{"formula": "BiAuS2", "sg": "P3121", "xc": "r2SCAN+rVV10", "ρ [g/cm^3]": 8.00, "cohesive energy E_c [eV/atom]": 3.38}
{"formula": "Cs4PtCrSe4", "sg": "Pmmn, No. 59", "xc": "PBE", "E_f [eV/atom]": -0.85}
{"formula": "Be5P4N10", "sg": "P-4, No. 81", "xc": "PBE", "volume per atom [Å³/atom]": 8.3}
{"formula": "ScWC", "sg": "P4/nmm, No. 129", "xc": "PBE", "volume per atom [Å³/atom]": 13.9}
{"formula": "NaVTeO6", "sg": "P1, No. 1", "case": "no spin", "xc": "r2SCAN", "volume per atom [Å³/atom]": 14.0}
{"formula": "YOs2", "sg": "Fd-3m", "xc": "r2SCAN", "shear modulus G [GPa]": 29.6, "tensile modulus [GPa]": 84.9}
{"formula": "GdNbH8", "sg": "C2/c, No. 15", "xc": "r2SCAN", "E_f [eV/atom]": -0.23}
{"formula": "CuCl", "sg": "Pnnm, No. 58", "xc": "r2SCAN+rVV10", "volume per atom [Å³/atom]": 18.6, "measured": "CuCl (P63mc): volume 21.25 Å³/atom (diffraction)"}
{"formula": "NpCoB4", "sg": "I4/mmm, No. 139", "xc": "r2SCAN", "magnetization M [μB/atom]": 0.00}
{"formula": "SrZnSi2N4", "sg": "P2_1, No. 4", "xc": "r2SCAN", "ρ [g/cm^3]": 4.69, "E_compound − E_competing phases [meV atom⁻¹]": 80, "cohesive energy E_c [eV/atom]": 5.07}
{"formula": "Ta2NiTe3", "sg": "P21/m", "xc": "r2SCAN+rVV10", "volume per atom [Å³/atom]": 23.4}
{"formula": "Zr2CuIn8", "sg": "P4/mmm, No. 123", "case": "no spin", "xc": "r2SCAN", "volume per atom [Å³/atom]": 22.0}